Zn2MgO3 [Cmc21], Cmc21 ordered phase, 44% dissimilar pairs by SevenNet-l3i5+D3(BJ) (machine-learned potential) => V/N 12.1 Å3/atom
AuLiTe4 [P2/c] by PBEsol (remark: doubtful: it includes the strain energy of another functional's geometry) => enthalpy of formation -0.24 eV/atom
SnZnPt2 [F-43m], external pressure of 16 GPa by rev-vdW-DF2 (remark: without LO-TO splitting) => highest optical phonon frequency at Γ 180 1/cm
Cd7S6Se [R3m], -1.5% equibiaxial strain in (0001) by Stillinger-Weber (force field) => strain energy per atom 4.888 meV/atom, half-trace of the in-plane stress tensor (compression negative) -2.110 GPa
GeBiSbS4 [R3m] by LDA (remark: doubtful: the gap is so narrow that the bands may be inverted) => electron effective mass 0.16 m_0
B1 lithium chloride, external pressure of 4.5 GPa by GLLB-SC => electron effective mass 0.46 m_0
ordered Ge0.5Si0.5O2 [C2221], +3% equibiaxial strain in (001) by HSE06 => computed band gap 6.24 eV
Co3Ti3Ge2Si [P-6], -2% equibiaxial strain in (0001) by PBEsol => V/N 12.8 Å3/atom
marcasite-type ruthenium diarsenide by PBE => V/N 17.4 Å3/atom; vs measured: volume = 16.61 Å³/atom (diffraction)
delta-titanium nitride, uniaxially strained by +3% along [001] by r2SCAN (remark: without LO-TO splitting) => highest optical phonon frequency at Γ 531 1/cm
ordered Ge0.5Si0.5P [P3m1] by PBE+D3(BJ) => crystal density 2.967 g/cm3, average nearest-neighbor distance 2.294 Å, lattice parameter a 3.567 Å, lattice parameter c 8.262 Å, first-shell ⟨d⟩ at the P site 2.274 Å
Zr3Mo3GaSn [R3], +2.25% uniaxial strain along [1-100], other dimensions held by PBEsol => average nearest-neighbor distance 2.658 Å, shortest center-to-vertex distance in the Sn coordination polyhedron 2.877 Å, longest Sn bond length in the first coordination shell 3.034 Å
B4AsN3 [P-43m] by MACE-MPA-0 (machine-learned potential) => wavenumber of the lowest-lying optical phonon at the Brillouin zone centre (negative if imaginary) 317.2 1/cm
WHfCSi [R3m], -2% equibiaxial strain in (0001) by PBEsol => V/N 13.8 Å3/atom
PtSnS4 [C2/m] by PBE => electron effective mass 0.41 m_0
Ni9PtFe2 [P4/mmm], uniaxial ε_[100] = +2%, ε_⊥ = 0 by PBE => total magnetic moment per atom 0.97 μB/atom